{"formula": "NbTaK₂O₆", "sg": "#160", "case": "at 4 GPa", "xc": "GGA-PBEsol", "electron effective mass [m_e]": 0.42}
{"formula": "CsBrF6", "sg": "R-3", "case": "-2.25% uniaxial strain along [0001]", "xc": "PBE0@PBE", "calculated Eg (direct) [eV]": 6.139}
{"formula": "Zn₂SSe", "sg": "#160", "xc": "r²SCAN", "calculated VBM–CBM gap [eV]": 2.04}
{"formula": "SnPb₆S₇", "sg": "#148", "case": "-3% uniaxial strain along [11-20]", "xc": "HSE", "calculated Eg (direct) [eV]": 0.476}
{"formula": "CoTi₄Si", "sg": "#124", "xc": "GGA-PBE", "highest spin magnetic moment among all atomic sites [μB]": 0.000}
{"formula": "FeCr₃O₆", "sg": "#146", "case": "-3% biaxial strain in the (0001) plane", "xc": "rigid-ion Morse (force field)", "volume per atom [A^3/atom]": 9.4}
{"formula": "Ga₃YN₄", "sg": "#65", "case": "on the lattice of YSc3N4", "xc": "GGA-PBE", "average nearest-neighbor distance [Å]": 2.253, "average distance from the Ga site to its 6 nearest neighbors [Å]": 2.281}
{"formula": "VMoTe₄", "sg": "#187", "xc": "GGA-PBEsol", "density of electronic states g(E) within roughly 0.2 eV on either side of the Fermi level [states/eV per atom]": 0.252, "spin polarization near the Fermi level [%]": -28.19, "highest spin magnetic moment among all atomic sites [μB]": 1.000}
{"formula": "In₅N₂As₃", "sg": "#160", "xc": "r2SCAN+D3(BJ)-ATM", "density of electronic states g(E) within roughly 0.2 eV on either side of the Fermi level [states/eV per atom]": 0.124}
{"formula": "NbCrCN", "sg": "P3m1", "case": "+1% biaxial strain in the (11-20) plane", "xc": "WC", "density of electronic states g(E) within roughly 0.2 eV on either side of the Fermi level [states/eV per atom]": 0.220}
{"formula": "La2MnHfO6", "sg": "P4/mmm", "case": "at 1.5 GPa", "xc": "GGA-PBEsol", "density of electronic states g(E) within roughly 0.2 eV on either side of the Fermi level [states/eV per atom]": 0.379, "spin polarization near the Fermi level [%]": -50.21, "highest spin magnetic moment among all atomic sites [μB]": 2.270}
{"formula": "Al₃AsSb₂", "sg": "#156", "case": "+3% biaxial strain in the (11-20) plane", "xc": "DFT-LDA", "remark": "without LO-TO splitting", "top zone-centre optical mode [cm^-1]": 341}
{"formula": "Mo3Mn3IrPt", "sg": "Pm", "xc": "PET-OMat-S (machine-learned potential)", "volume per atom [A^3/atom]": 13.6}
{"formula": "Ga2S3", "sg": "R-3", "xc": "GGA-PBE", "lowest zone-center optical phonon frequency (negative if imaginary) [cm^-1]": 67.63}
{"formula": "SnSSe", "case": "atomically thin sheet", "xc": "vdW-DF2", "IP [eV]": 6.55}
{"formula": "Pb3ZrSn2O9", "sg": "Pmm2", "xc": "vdW-DF-cx", "volume per atom [A^3/atom]": 14.3}
{"formula": "copper indium selenide (CuInSe₂)", "sg": "#156", "case": "-1% biaxial strain in the (0001) plane", "xc": "GGA-PBEsol", "E_strain [meV atom⁻¹]": 1.878, "direction-averaged in-plane stress σip (positive for tension) [GPa]": -1.205}
{"formula": "GeSi₃O₈", "sg": "#143", "case": "-1.5% biaxial strain in the (0001) plane", "xc": "r²SCAN", "volume per atom [A^3/atom]": 15.7}
{"formula": "CaC2", "sg": "P-1", "case": "started as P-1 (form 2)", "xc": "HSE06@PBE", "calculated VBM–CBM gap [eV]": 3.36}
{"formula": "CsLuSeTe", "sg": "Pmm2", "xc": "PET-MAD-S 1.6 (machine-learned potential)", "volume per atom [A^3/atom]": 45.9}
{"formula": "Al₂VBiO₆", "sg": "#146", "xc": "GGA-PBE", "magnetic moment per atom [μB per atom]": 0.20}
{"formula": "Sn₂SSeTe₂", "sg": "#12", "xc": "GGA-PBEsol", "density of electronic states g(E) within roughly 0.4 eV on either side of the Fermi level [states/eV per atom]": 0.325}
{"formula": "Zn₂MgTe₃", "sg": "#156", "xc": "GGA-PBEsol", "lowest zone-center optical phonon frequency (negative if imaginary) [cm^-1]": 34.52, "direction-averaged optical dielectric constant": 7.852, "direction-averaged n(0)": 2.802}
{"formula": "AlScGa₂O₆", "sg": "#123", "xc": "GGA-PBEsol", "crystallographic density Dx [g/cm^3]": 4.481, "average nearest-neighbor distance [Å]": 1.990, "unit cell dimension a [Å]": 3.816, "cell length c [Å]": 7.820, "average distance from the Ga site to its 12 nearest neighbors [Å]": 2.734}
{"formula": "In₂PAs", "sg": "#6", "case": "Pm order with 56% unlike pairs", "xc": "PET-OMAD-S (machine-learned potential)", "E_f [eV/atom]": -0.20}
{"formula": "ScIn₃O₆", "sg": "#148", "case": "R-3 order with 50% unlike pairs", "xc": "SCAN", "remark": "doubtful: it includes the strain energy of another functional's geometry", "E_f [eV/atom]": -2.35}
{"formula": "Zn₂VSc", "sg": "#123", "xc": "SevenNet-l3i5 (machine-learned potential)", "shear modulus (VRH average) [GPa]": 29.60, "polycrystalline Young's modulus (Hill) [GPa]": 81.34, "C11 [GPa]": 118.2, "C12 [GPa]": 113.3, "C13 [GPa]": 100.9, "C33 [GPa]": 110.6}
{"formula": "ilmenite-type lithium metaniobate", "sg": "#148", "xc": "GGA-PBE", "crystallographic density Dx [g/cm^3]": 4.291, "average nearest-neighbor distance [Å]": 1.947, "unit cell dimension a [Å]": 5.242, "cell length c [Å]": 14.43, "shortest interatomic distance involving Nb [Å]": 1.893, "observed": "a = 5.212, c = 14.356 Å (diffraction); LiNbO3 (ilmenite, R3c): density 4.628 g/cm³ (single crystal)"}
{"formula": "Sc2MnS4Cl2", "sg": "I4/mmm", "case": "+0.75% shear strain between [110] and [001]", "xc": "DFT-LDA", "remark": "doubtful: the average over energy may be far from the value at the Fermi level itself, and can even change the other way", "spin polarization near the Fermi level [%]": 86.22}
{"formula": "tin(II) oxide (SnO)", "sg": "#225", "xc": "WC", "volume per atom [A^3/atom]": 16.2, "observed": "SnO (P4/nmm): volume 18.13 Å³/atom (296 K, diffraction)"}
{"formula": "CaPd₅Se", "sg": "#123", "xc": "r2SCAN+rVV10", "K0 [GPa]": 127}
{"formula": "In₅CdLi₆", "sg": "#156", "case": "-0.8% biaxial strain in the (0001) plane", "xc": "GGA-PBEsol", "volume per atom [A^3/atom]": 18.6}